Calculated properties

[PBEsol] Ta-Pd compound TaPd₃ (space group P6₃/mmc): volume = 15.0 Å3/atom; vs expt.: TaPd3 (I4/mmm): volume = 15.01 Å³/atom (diffraction)
[PBEsol+D3(BJ)] CaHN (space group I4mm), on the lattice of SrHN: mean electronic dielectric constant ε∞ = 4.799, directionally averaged long-wavelength refractive index = 2.191, linear birefringence (e-ray index minus o-ray index) = -0.181
[HSE06] Pt-In-Sn compound Pt₂InSn (space group P4/mmm): near-Fermi-level density of states (DOS, window half-width ≈ 0.2 eV) = 0.265 states/eV per atom, avg. Fermi velocity vF = 9.944 10⁵ m/s
[Stillinger-Weber (force field)] Cd₂Hg₂S₃Se (space group Amm2): arithmetic mean of the Voigt and Reuss shear moduli = 30.12 GPa, Young's modulus E in the Hill approximation = 77.67 GPa, ν (Hill average) = 0.289, vL (polycrystal) = 3.961 km s⁻¹, transverse acoustic velocity vT in polycrystalline form = 2.157 km s⁻¹, θD^el = 242.8 K
[r2SCAN+rVV10+SOC] Y-Ga compound Y₂Ga (space group I4/mcm): near-Fermi-level density of states (DOS, window half-width ≈ 0.2 eV) = 1.306 states/eV per atom
[SevenNet-l3i5 (machine-learned potential)] NaHgBiF₆ (sodium mercury bismuth fluoride) (space group P3): enthalpy of formation = -2.22 eV atom⁻¹
[r2SCAN] Ba₃Pd₃Zn₃GaSi₂ (space group Cm): enthalpy of formation = -0.52 eV atom⁻¹
[PBEsol] PdCdF₆ (palladium cadmium fluoride) (space group R3̄): lowest zone-center optical phonon frequency (negative if imaginary) = 113.0 1/cm
[PBEsol] LiCu₂Si (lithium copper silicide) (space group Fm3̄m), at 5 GPa: volume = 11.1 Å3/atom; vs expt.: LiCu2Si (Fm-3m) at ambient pressure: volume = 12.04 Å³/atom (diffraction)
[HSEsol] Al₂B₃P₅ (space group Imm2): calculated min. direct gap = 0.818 eV
[MEAM (force field)] Mo-Pd compound MoPd₄ (space group I4/m), +3% biaxial strain in the (001) plane, other dimensions held: lowest zone-center optical phonon frequency (negative if imaginary) = 95.76 1/cm
[PET-OMat-S (machine-learned potential)] Hg5SeTe4 (space group Imm2): lowest zone-center optical phonon frequency (negative if imaginary) = 19.49 1/cm
[r2SCAN] Li₂BaSnTe₂Se₂ (space group Fmm2): volume = 30.5 Å3/atom
[r2SCAN] Ta-V-Cu compound Ta₂VCu (space group P4₂/mmc): magnetic moment = 0.33 Bohr magnetons per atom
[PBEsol] Li₆NCl₃ (space group P3̄m1): static dielectric constant = 10.4
[PBEsol0] rock-salt CaO (space group Fm-3m): calculated bandgap = 5.96 eV; vs expt.: band gap = 7.0 eV